Calculated properties

| crystal | space group | case | theory | remark | V/N [Å³/atom] | experiment |
|---|---|---|---|---|---|---|
| dilithium peroxide | P4_2/mnm | +1.6% uniaxial strain along [100] | PET-OMat-S (machine-learned potential) | - | 10 | unstrained LiO (P63/mmc): volume 8.37 Å³/atom (diffraction) |
| aluminum orthoniobate | Cmmm | +3% uniaxial strain along [100] | SCAN+rVV10 | - | 10 | - |
| Zr5MoC2N4 | P-6m2 | - | r2SCAN | - | 12 | - |
| Pb4STe3 | C2/m | -0.75% uniaxial strain along [010] | PBEsol | - | 31 | - |
| GaPtGe | F-43m | - | PBEsol | - | 18 | - |
| WV4Ta | F-43m | - | r2SCAN | - | 14 | - |
| TiMoPtCu | Pmmm | - | SCAN+rVV10 | - | 14 | - |
| MoV2Si2 | P4/mbm | - | optB86b-vdW | - | 13 | - |
| PtHfS2 | R-3m | - | HISS | - | 21 | - |
| Al4InAs2Sb3 | Cm | +1% uniaxial strain along [010] | PBEsol | - | 27 | - |
| GaAl3InCuO8 | R3m | -1.5% biaxial strain in the (0001) plane | PBEsol | - | 10 | - |
| Na2RbCs3As2 | P3m1 | - | SG4 | - | 38 | - |
| Al3InP2Sb2 | R3m | - | PBEsol+D3(BJ)+SOC | - | 25 | - |
| Zn2Ge2P3Sb | C2 | - | PBEsol | - | 22 | - |
| Ga3AgBa | I-4m2 | - | vdW-DF2 | - | 27 | - |
| BeCN2 | I-4m2 | - | PET-OMat-S (machine-learned potential) | - | 10 | - |
| ideal beta-cristobalite germanium(IV) oxide | - | - | r2SCAN+rVV10 | - | 21 | GeO2 (P42/mnm): volume 9.26 Å³/atom (diffraction) |
| aluminium(II) oxide | I4/mmm | - | r2SCAN | - | 13 | - |
| MgCuIn | F-43m | - | optPBE-vdW | - | 21 | - |
| vanadium disilicide | Fddd | - | SevenNet-l3i5 (machine-learned potential) | - | 13 | VSi2 (P6422): volume 12.82 Å³/atom (diffraction) |
| Cd4Co | I4/m | +2.25% biaxial strain in the (001) plane | r2SCAN | doubtful | 19 | - |
| Hf3P4 | R-3m | - | r2SCAN | - | 18 | - |
| W3Ta | P4/mmm | - | PET-MAD-S 1.6 (machine-learned potential) | - | 16 | - |
| Zr3La | P-6m2 | - | HSE06 | - | 26 | - |